copper thiophosphate [Pmn21], Sb_P, 1/8 substitution by HSE06 => calculated widest gap near the Fermi level 1.982 eV, calculated gap between filled and empty levels 1.982 eV
CaHfSiO5 [C2/c], Lu_Ca, 25% Lu doping by HSE06 => calculated widest gap near the Fermi level 6.293 eV, calculated gap between filled and empty levels 0.000 eV
monoclinic CaGe2O5, Sn_Ca, 1/4 substitution by LC-ωPBE => calculated widest gap near the Fermi level 8.384 eV, calculated gap between filled and empty levels 8.384 eV
YGaAl2N4 [Pm], V_N× (next to 3 Al), cell size N_atoms = 32 by HSE06 => calculated widest gap near the Fermi level 1.098 eV, calculated gap between filled and empty levels 1.016 eV, net spin moment of the cell 1 μB, largest spin moment on one atom 0.069 μB
ScAg3As2O7N [Cm], two widely spaced dopants by sX-LDA (remark: doubtful: a hybrid seldom loses a moment, so this one has probably kept a false state from its start) => calculated widest gap near the Fermi level 1.975 eV, calculated gap between filled and empty levels 1.975 eV, net spin moment of the cell 0.000 μB, largest spin moment on one atom 0.724 μB
ScInN2 [Pmc21] by HSE06 => calculated widest gap near the Fermi level 2.773 eV, calculated gap between filled and empty levels 2.773 eV
AgRhGeS4 [Imma], P_S (next to 1 Ag, 1 Ge and 2 Rh), 1/16 substitution by HSE06 => calculated widest gap near the Fermi level 0.859 eV, calculated gap between filled and empty levels 0.000 eV
AgNCO [R-3], Ga_Ag, 1/6 substitution by HSE06 => calculated widest gap near the Fermi level 3.933 eV, calculated gap between filled and empty levels 3.933 eV
nickel tantalate [P42/mnm], Si_Ni, 1/4 substitution by SOGGA => calculated widest gap near the Fermi level 0.366 eV, calculated gap between filled and empty levels 0.000 eV
NaSeAsS [Cc], neutral S-on-Se antisite, 32-atom cell by HSE06 => calculated widest gap near the Fermi level 1.797 eV, calculated gap between filled and empty levels 1.797 eV
Sr2SnO4 [Cmce], Si substituting for Sn, 1 in 4 by r2SCAN => calculated widest gap near the Fermi level 3.633 eV, calculated gap between filled and empty levels 3.633 eV [measured: undoped Sr2SnO4 (Cmce): optical gap 4.6 eV (roughly, at an unstated temperature, by optical absorption)]
Ba2BiTaO6 [R-3] by DSH => calculated widest gap near the Fermi level 4.303 eV, calculated gap between filled and empty levels 4.303 eV [measured: Ba2BiTaO6 (R-3): band gap 3.2 eV (film, 40 nm, optical absorption)]